Calculated properties

Crystal & Symmetry & System & Functional & Remark & Result & experimental value \\
\hline
trigonal PbSi2CGe2 & P3m1, no. 156 & (11-20)-plane biaxial strain: +2% & DFT-r2SCAN & - & lattice constant a 3.914 Å; lattice constant c 9.651 Å; density 5.534 g/cm³; mean distance to the nearest neighbour 2.220 Å; shortest distance from C to its first shell of neighbours 1.882 Å; longest distance from C to its first shell of neighbours 1.882 Å & - \\
AlSiP & P3m1 & - & DFT-r2SCAN & - & lattice constant a 3.859 Å; lattice constant c 9.521 Å; density 2.327 g/cm³; mean distance to the nearest neighbour 2.335 Å & - \\
monoclinic Cd3SbBr3 & Pm, no. 6 & - & DFT-HSE06 & - & lattice constant a 7.529 Å; lattice constant b 4.714 Å; density 4.268 g/cm³; mean distance to the nearest neighbour 2.707 Å; β of the conventional cell 94.28 °; mean distance from Br to its 2 nearest neighbours 2.757 Å & - \\
trigonal SrMg2N2 & P-3m1, no. 164 & - & DFT-r2SCAN & - & lattice constant a 3.610 Å; lattice constant c 6.348 Å; density 3.806 g/cm³; mean distance to the nearest neighbour 2.276 Å; shortest distance from N to its first shell of neighbours 2.159 Å; longest distance from N to its first shell of neighbours 2.216 Å & a = 3.622, c = 6.359 Å \\
monoclinic ordered ZnSe0.25S0.5Te0.25 & Cm, no. 8 & +3.6% [100] uniaxial strain & DFT-HSE06 & - & lattice constant a 15.42 Å; lattice constant b 3.983 Å; lattice constant c 6.958 Å; density 4.751 g/cm³; mean distance to the nearest neighbour 2.422 Å; shortest distance from Se to its first shell of neighbours 2.457 Å & - \\
cubic Ca2AuGa & Fm-3m, no. 225 & - & DFT-r2SCAN & - & lattice constant a 7.254 Å; density 6.035 g/cm³; mean distance to the nearest neighbour 3.141 Å & - \\
cubic ScMnFe4 & F-43m, no. 216 & - & DFT-r2SCAN & - & lattice constant a 6.952 Å; density 6.390 g/cm³; mean distance to the nearest neighbour 2.598 Å; mean distance from Fe to its 6 nearest neighbours 2.458 Å & - \\
LiIO3 & P63 & +0.8% biaxial strain in the (0001) plane & DFT-r2SCAN & - & lattice constant a 5.520 Å; lattice constant c 5.131 Å; density 4.460 g/cm³; mean distance to the nearest neighbour 1.865 Å; shortest distance from I to its first shell of neighbours 1.814 Å; longest distance from I to its first shell of neighbours 1.814 Å & unstrained LiIO3 (α, P63): a = 5.481, c = 5.171 Å (single crystal); unstrained LiIO3 (α, hexagonal, P63): density 4.5 g/cm³ (293 K) \\
monoclinic Ca2TeBr2 & C2/m, no. 12 & - & r²SCAN+rVV10 & - & lattice constant a 7.553 Å; lattice constant b 4.363 Å; lattice constant c 10.12 Å; density 3.778 g/cm³; mean distance to the nearest neighbour 2.964 Å; mean distance from Ca to its 6 nearest neighbours 3.034 Å & - \\
rhombohedral PdAu2Zn2 & R-3m, no. 166 & (0001)-plane biaxial strain: -1% & DFT-r2SCAN & - & lattice constant a 4.266 Å; lattice constant c 14.61 Å; density 13.65 g/cm³; mean distance to the nearest neighbour 2.608 Å; shortest distance from Au to its first shell of neighbours 2.602 Å; longest distance from Au to its first shell of neighbours 3.292 Å & - \\
SrAgAs & P63/mmc & - & DFT-r2SCAN & - & lattice constant a 4.536 Å; lattice constant c 8.398 Å; density 6.000 g/cm³; mean distance to the nearest neighbour 2.865 Å & a = 4.529, c = 8.291 Å (diffraction) \\
trigonal BaHfV2O8 & P-3m1, no. 164 & - & DFT-HSE06 & - & lattice constant a 5.606 Å; lattice constant c 7.303 Å; density 4.559 g/cm³; mean distance to the nearest neighbour 1.813 Å & - \\
monoclinic Cu5Au & P2/m, no. 10 & - & DFT-r2SCAN & - & lattice constant a 3.687 Å; lattice constant b 3.692 Å; lattice constant c 5.807 Å; density 11.38 g/cm³; mean distance to the nearest neighbour 2.543 Å; mean distance from Au to its 12 nearest neighbours 2.636 Å & - \\
Ga7Sb5As2 & R3m & - & DFT-r2SCAN & - & lattice constant a 4.251 Å; lattice constant c 72.72 Å; density 5.458 g/cm³; mean distance to the nearest neighbour 2.571 Å; shortest distance from As to its first shell of neighbours 2.454 Å; longest distance from As to its first shell of neighbours 2.561 Å & - \\
tetragonal Ni2AuGa & P4/mmm, no. 123 & - & DFT-r2SCAN & - & lattice constant a 3.804 Å; lattice constant c 3.572 Å; density 12.34 g/cm³; mean distance to the nearest neighbour 2.609 Å & - \\
Al2Si2S3O3 & P1 & - & DFT-r2SCAN & - & lattice constant a 5.245 Å; lattice constant b 5.269 Å; lattice constant c 6.048 Å; density 2.934 g/cm³; mean distance to the nearest neighbour 1.858 Å & - \\
alpha-AgAlO2 & - & - & DFT-HSE06 & - & lattice constant a 2.888 Å; lattice constant c 18.33 Å; density 6.279 g/cm³; mean distance to the nearest neighbour 1.966 Å & a = 2.887, c = 18.316 Å (3-layer polytype, powder XRD) \\
trigonal ordered Ge0.25Si0.75 & P3m1, no. 156 & - & DFT-r2SCAN & - & lattice constant a 3.866 Å; lattice constant c 6.392 Å; density 3.149 g/cm³; mean distance to the nearest neighbour 2.369 Å; shortest distance from Ge to its first shell of neighbours 2.382 Å; longest distance from Ge to its first shell of neighbours 2.414 Å & - \\
Hf4SeS & Amm2 & - & DFT-r2SCAN & - & lattice constant a 11.99 Å; lattice constant b 3.407 Å; lattice constant c 5.910 Å; density 11.35 g/cm³; mean distance to the nearest neighbour 2.691 Å; mean distance from Se to its 6 nearest neighbours 2.742 Å & - \\
tetragonal YVO4 & I41/amd, no. 141 & - & DFT-r2SCAN & - & lattice constant a 7.131 Å; lattice constant c 6.296 Å; density 4.229 g/cm³; mean distance to the nearest neighbour 1.810 Å; mean distance from Y to its 8 nearest neighbours 2.370 Å & a = 7.133, c = 6.291 Å (zircon, single crystal), density 4.22 g/cm³ (298 K) \\
tetragonal TiCu2Al & P4mm, no. 99 & - & DFT-r2SCAN & - & lattice constant a 2.914 Å; lattice constant c 6.393 Å; density 6.176 g/cm³; mean distance to the nearest neighbour 2.536 Å & - \\
tetragonal Cu4Sn & I4/m, no. 87 & (001)-plane biaxial strain: +0.8% & DFT-r2SCAN & - & lattice constant a 5.993 Å; lattice constant c 3.763 Å; density 9.162 g/cm³; mean distance to the nearest neighbour 2.572 Å; shortest distance from Sn to its first shell of neighbours 2.666 Å; longest distance from Sn to its first shell of neighbours 2.712 Å & - \\
orthorhombic V2Pt3Pd & Pmm2, no. 25 & - & DFT-r2SCAN & - & lattice constant a 2.718 Å; lattice constant b 3.791 Å; lattice constant c 8.341 Å; density 15.33 g/cm³; mean distance to the nearest neighbour 2.681 Å; mean distance from Pt to its 12 nearest neighbours 2.733 Å & - \\
trigonal ordered In0.125Ga0.875Se0.75S0.25 & P3m1, no. 156 & - & r²SCAN+D3(BJ) & - & lattice constant a 3.742 Å; lattice constant c 32.12 Å; density 4.864 g/cm³; mean distance to the nearest neighbour 2.445 Å; shortest distance from Ga to its first shell of neighbours 2.376 Å; longest distance from Ga to its first shell of neighbours 2.606 Å & - \\
delafossite CuAlO2 & R-3m, no. 166 & - & DFT-r2SCAN & - & lattice constant a 2.843 Å; lattice constant c 16.97 Å; density 5.137 g/cm³; mean distance to the nearest neighbour 1.875 Å; mean distance from Cu to its 2 nearest neighbours 1.866 Å & a = 2.87, c = 16.98 Å (CsCl2I type), density 5.104 g/cm³ (rhombohedral, X-ray) \\
trigonal TiSi2C3 & P3m1, no. 156 & - & DFT-r2SCAN & - & lattice constant a 3.146 Å; lattice constant c 7.868 Å; density 3.448 g/cm³; mean distance to the nearest neighbour 1.912 Å; shortest distance from C to its first shell of neighbours 1.880 Å; longest distance from C to its first shell of neighbours 2.082 Å & - \\
Ba2BiTaO6 & C2/m & - & DFT-r2SCAN & - & lattice constant a 10.46 Å; lattice constant b 6.045 Å; lattice constant c 6.110 Å; density 8.009 g/cm³; mean distance to the nearest neighbour 2.171 Å; β of the conventional cell 125.3 ° & - \\
orthorhombic LuO3 & Cmcm, no. 63 & (001)-plane biaxial strain: +2% & DFT-r2SCAN & - & lattice constant a 3.935 Å; lattice constant b 13.24 Å; lattice constant c 3.541 Å; density 8.028 g/cm³; mean distance to the nearest neighbour 1.756 Å; shortest distance from Lu to its first shell of neighbours 2.185 Å & - \\
Ta2TiCo9 & P-3m1 & +3% biaxial strain in the (0001) plane & DFT-r2SCAN & - & lattice constant a 5.217 Å; lattice constant c 6.104 Å; density 10.85 g/cm³; mean distance to the nearest neighbour 2.520 Å; shortest distance from Co to its first shell of neighbours 2.514 Å; longest distance from Co to its first shell of neighbours 2.628 Å & - \\
hexagonal Hf2SiO & P63/mmc, no. 194 & (0001)-plane biaxial strain: +1% & DFT-r2SCAN & - & lattice constant a 3.059 Å; lattice constant c 14.46 Å; density 11.37 g/cm³; mean distance to the nearest neighbour 2.424 Å; shortest distance from Si to its first shell of neighbours 2.760 Å; longest distance from Si to its first shell of neighbours 3.059 Å & - \\
monoclinic ordered Hf0.5Zr0.5SnS4 & C2/m, no. 12 & - & DFT-r2SCAN & - & lattice constant a 12.83 Å; lattice constant b 7.347 Å; lattice constant c 7.350 Å; density 4.447 g/cm³; mean distance to the nearest neighbour 2.554 Å; β of the conventional cell 124.6 ° & - \\
tetragonal ordered SrMnSn0.75Ge0.25 & I4mm, no. 107 & - & DFT-PBEsol & not the ground state & lattice constant a 6.443 Å; lattice constant c 14.72 Å; density 5.429 g/cm³; mean distance to the nearest neighbour 2.842 Å & - \\